DFT results

zinc polonide (Fm$\bar{3}$m) | r²SCAN+SOC | atomic volume: 26.4 A^3/atom [experiment: ZnPo (F-43m): volume 31.39 Å³/atom (diffraction)]
GaCoMn (I4mm) | r²SCAN | atomic volume: 12.8 A^3/atom